PET-OMAD-S (machine-learned potential) predicts that Li2HgGeS3Se (space group Cm) has a Hill shear modulus of 16.16 GPa, a VRH Young's modulus of 42.72 GPa, an isotropic Poisson ratio (VRH) of 0.322, a polycrystalline longitudinal elastic wave velocity vl of 3.721 km s⁻¹, a polycrystalline shear wave velocity of 1.907 km s⁻¹ and a Debye temperature from elastic wave velocities of 228.4 K. PET-OMat-S (machine-learned potential) predicts that trigonal BaYCu2Si2 (space group P-3m1, No. 164) has a Hill shear modulus of 23.67 GPa, a VRH Young's modulus of 62.90 GPa, a c11 of 123.3 GPa, a c12 of 28.49 GPa, a c13 of 58.68 GPa and a c33 of 56.53 GPa. PBEsol predicts that trigonal YSc4AlN6 (space group P3m1, No. 156) has a Hill shear modulus of 144.4 GPa, a VRH Young's modulus of 351.7 GPa, a c11 of 402.3 GPa, a c12 of 118.4 GPa, a c13 of 98.42 GPa and a c33 of 435.0 GPa. PBEsol predicts that hexagonal Sc5C3N (space group P63mc, No. 186) has a Hill shear modulus of 34.31 GPa, a VRH Young's modulus of 94.30 GPa, a c11 of 172.4 GPa, a c12 of 118.1 GPa, a c13 of 91.23 GPa and a c33 of 180.4 GPa. MACE-MPA-0 (machine-learned potential) gives Hf2Nb2WC5 (space group R3m) a Hill shear modulus of 184.3 GPa, a VRH Young's modulus of 464.7 GPa, a c11 of 549.2 GPa, a c12 of 188.0 GPa, a c13 of 221.4 GPa and a c33 of 549.2 GPa. PET-OMat-S (machine-learned potential) gives tetragonal Zr8Ru3Pd (space group P4/mmm, No. 123) (in the unit cell of Ti8Ru3Pd) a Hill shear modulus of 98.57 GPa, a VRH Young's modulus of 266.1 GPa, a c11 of 442.5 GPa, a c12 of 247.0 GPa, a c13 of 234.5 GPa and a c33 of 361.9 GPa. MACE-MPA-0 (machine-learned potential) predicts that orthorhombic CdSiAs2 (space group Ama2, No. 40) has a Hill shear modulus of 14.38 GPa, a VRH Young's modulus of 39.56 GPa, an isotropic Poisson ratio (VRH) of 0.376, a polycrystalline longitudinal elastic wave velocity vl of 3.915 km s⁻¹, a polycrystalline shear wave velocity of 1.745 km s⁻¹ and a Debye temperature from elastic wave velocities of 199.1 K. PET-OMat-S (machine-learned potential) gives rhombohedral Y3Sc3Ga2N8 (space group R3m, No. 160) a Hill shear modulus of 73.76 GPa, a VRH Young's modulus of 194.0 GPa, a c11 of 319.2 GPa, a c12 of 127.2 GPa, a c13 of 82.92 GPa and a c33 of 349.0 GPa. MACE-MPA-0 (machine-learned potential) predicts that monoclinic Ge8Bi2AsP3 (space group Pm, No. 6) has a Hill shear modulus of 22.59 GPa, a VRH Young's modulus of 59.86 GPa, an isotropic Poisson ratio (VRH) of 0.325, a polycrystalline longitudinal elastic wave velocity vl of 3.661 km s⁻¹, a polycrystalline shear wave velocity of 1.864 km s⁻¹ and a Debye temperature from elastic wave velocities of 224.4 K. vdW-DF-cx gives tetragonal MgGeS2 (space group P4/mmm, No. 123) a Hill shear modulus of 48.58 GPa, a VRH Young's modulus of 118.2 GPa, a c11 of 136.2 GPa, a c12 of 56.73 GPa, a c13 of 17.26 GPa and a c33 of 169.9 GPa. r²SCAN+rVV10 gives trigonal Sn2PtSe6 (space group P-3m1, No. 164) a Hill shear modulus of 21.63 GPa, a VRH Young's modulus of 54.23 GPa, a c11 of 129.6 GPa, a c12 of 37.56 GPa and a c13 of 17.98 GPa. MACE-MPA-0 (machine-learned potential) gives rhombohedral MnCo2Zn (space group R-3m, No. 166) (remark: not the ground state) a Hill shear modulus of 69.40 GPa, a VRH Young's modulus of 181.8 GPa, a highest zone-center phonon frequency of the computed cell of 251.7 cm^-1, an isotropic Poisson ratio (VRH) of 0.310, a polycrystalline longitudinal elastic wave velocity vl of 5.494 km s⁻¹ and a polycrystalline shear wave velocity of 2.884 km s⁻¹. PET-OMat-S (machine-learned potential) gives trigonal WSi7C8 (space group P3m1, No. 156) a Hill shear modulus of 141.9 GPa, a VRH Young's modulus of 348.0 GPa, a c11 of 428.3 GPa, a c12 of 118.5 GPa, a c13 of 79.25 GPa and a c33 of 496.7 GPa. PET-OMat-S (machine-learned potential) gives tetragonal Ir8Ni (space group I4/mmm, No. 139) a Hill shear modulus of 184.2 GPa, a VRH Young's modulus of 462.6 GPa, a c11 of 574.6 GPa, a c12 of 159.6 GPa, a c13 of 212.9 GPa and a c33 of 518.3 GPa. MACE-MPA-0 (machine-learned potential) gives Cd4SnO5 (space group I4) a Hill shear modulus of 21.76 GPa, a VRH Young's modulus of 61.03 GPa, a c11 of 149.6 GPa, a c12 of 77.71 GPa, a c13 of 88.98 GPa and a c33 of 130.1 GPa. PET-OMAD-S (machine-learned potential) gives hexagonal Ti4PbC3 (space group P63/mmc, No. 194) a Hill shear modulus of 104.1 GPa, a VRH Young's modulus of 256.5 GPa, a c11 of 331.8 GPa, a c12 of 97.57 GPa, a c13 of 80.96 GPa and a c33 of 264.9 GPa. PET-OMat-S (machine-learned potential) gives orthorhombic DyPd5Ge2 (space group Immm, No. 71) a Hill shear modulus of 42.47 GPa, a VRH Young's modulus of 115.1 GPa, an isotropic Poisson ratio (VRH) of 0.355, a polycrystalline longitudinal elastic wave velocity vl of 4.344 km s⁻¹, a polycrystalline shear wave velocity of 2.059 km s⁻¹ and a Debye temperature from elastic wave velocities of 266.1 K. MEAM (force field) gives L12 VPd3 a Hill shear modulus of 64.38 GPa, a VRH Young's modulus of 176.1 GPa, a c11 of 271.2 GPa, a c12 of 196.4 GPa, a c44 of 92.62 GPa and an isotropic Poisson ratio (VRH) of 0.367. In experiments on VPd3 (I4/mmm), the shear modulus is 75.5 GPa (ultrasonic sound velocities at 10 MHz). PET-MAD-S 1.6+D3(BJ) (machine-learned potential) gives monoclinic In4S4TeSe (space group Cm, No. 8) a Hill shear modulus of 10.36 GPa, a VRH Young's modulus of 28.26 GPa and an isotropic Poisson ratio (VRH) of 0.364. SevenNet-l3i5 (machine-learned potential) predicts that BaRuPtO6 (space group P-31c) has a Hill shear modulus of 31.72 GPa, a VRH Young's modulus of 84.60 GPa, a highest zone-center phonon frequency of the computed cell of 598.2 cm^-1, an energy per atom referenced to the P312 atomic arrangement of -0.166 meV atom⁻¹, an isotropic Poisson ratio (VRH) of 0.334 and a polycrystalline longitudinal elastic wave velocity vl of 4.489 km s⁻¹. PBEsol predicts that cubic NiP2 (space group Pa-3, No. 205) (in the unit cell of PtP2) (remark: doubtful: differences from other cells or methods may come from unequal k-meshes, smearings or other settings) has a Hill shear modulus of 73.18 GPa, a VRH Young's modulus of 161.8 GPa, a c11 of 206.9 GPa, a c12 of -0.89 GPa and a c44 of 57.70 GPa. SevenNet-l3i5 (machine-learned potential) gives tetragonal AgCu (space group P4/mmm, No. 123) a Hill shear modulus of 34.59 GPa, a VRH Young's modulus of 94.52 GPa, a c11 of 168.8 GPa, a c12 of 80.19 GPa, a c13 of 106.9 GPa and a c33 of 136.9 GPa. PET-OMat-S (machine-learned potential) gives hexagonal YRu (space group P63/mmc, No. 194) a Hill shear modulus of 39.38 GPa, a VRH Young's modulus of 103.6 GPa, a c11 of 131.0 GPa, a c12 of 60.39 GPa, a c13 of 66.55 GPa and a c33 of 215.6 GPa. PBEsol predicts that SrCaTiO4 (space group Cmcm) has a Hill shear modulus of 64.37 GPa, a VRH Young's modulus of 168.2 GPa, an isotropic Poisson ratio (VRH) of 0.306, a polycrystalline longitudinal elastic wave velocity vl of 7.226 km s⁻¹ and a polycrystalline shear wave velocity of 3.818 km s⁻¹. SOGGA gives monoclinic La3AsS3 (space group P21/m, No. 11) a Hill shear modulus of 27.15 GPa, a VRH Young's modulus of 71.52 GPa, an isotropic Poisson ratio (VRH) of 0.317, a polycrystalline longitudinal elastic wave velocity vl of 4.479 km s⁻¹, a polycrystalline shear wave velocity of 2.319 km s⁻¹ and a Debye temperature from elastic wave velocities of 255.7 K. PET-OMat-S (machine-learned potential) predicts that orthorhombic Mn6Pd5Ni (space group Immm, No. 71) (remark: not the ground state) has a Hill shear modulus of 37.08 GPa, a VRH Young's modulus of 100.6 GPa, an isotropic Poisson ratio (VRH) of 0.357, a polycrystalline longitudinal elastic wave velocity vl of 4.388 km s⁻¹, a polycrystalline shear wave velocity of 2.069 km s⁻¹ and a Debye temperature from elastic wave velocities of 283.0 K. PET-MAD-S 1.6 (machine-learned potential) predicts that tetragonal Cd3BeS3Se (space group P4/mmm, No. 123) has a Hill shear modulus of 39.31 GPa, a VRH Young's modulus of 101.7 GPa, a c11 of 127.1 GPa, a c12 of 53.66 GPa, a c13 of 58.22 GPa and a c33 of 143.4 GPa. PET-OMat-S (machine-learned potential) predicts that Ba2PbTe3 (space group P-3m1) has a Hill shear modulus of 17.13 GPa, a VRH Young's modulus of 43.37 GPa, a c11 of 52.07 GPa, a c12 of 16.43 GPa, a c13 of 23.81 GPa and a c33 of 46.04 GPa. MACE-MPA-0 (machine-learned potential) predicts that Na2ScCrO4 (space group P2/m) has a Hill shear modulus of 71.31 GPa, a VRH Young's modulus of 177.0 GPa, an isotropic Poisson ratio (VRH) of 0.241, a polycrystalline longitudinal elastic wave velocity vl of 7.470 km s⁻¹, a polycrystalline shear wave velocity of 4.362 km s⁻¹ and a Debye temperature from elastic wave velocities of 638.8 K. Stillinger-Weber (force field) gives monoclinic Cd3Zn2STe4 (space group Cm, No. 8) a Hill shear modulus of 22.51 GPa, a VRH Young's modulus of 58.72 GPa, an isotropic Poisson ratio (VRH) of 0.304, a polycrystalline longitudinal elastic wave velocity vl of 3.764 km s⁻¹, a polycrystalline shear wave velocity of 1.996 km s⁻¹ and a Debye temperature from elastic wave velocities of 214.4 K. SevenNet-0 (machine-learned potential) gives trigonal PbZn5Te6 (space group P3m1, No. 156) a Hill shear modulus of 10.43 GPa, a VRH Young's modulus of 28.67 GPa, a c11 of 56.23 GPa, a c12 of 29.27 GPa, a c13 of 26.57 GPa and a c33 of 65.35 GPa. PET-MAD-S 1.6+D3(BJ) (machine-learned potential) gives triclinic C12H4F4Br2O2 (space group P-1, No. 2) a Hill shear modulus of 4.44 GPa, a VRH Young's modulus of 11.69 GPa and an isotropic Poisson ratio (VRH) of 0.316.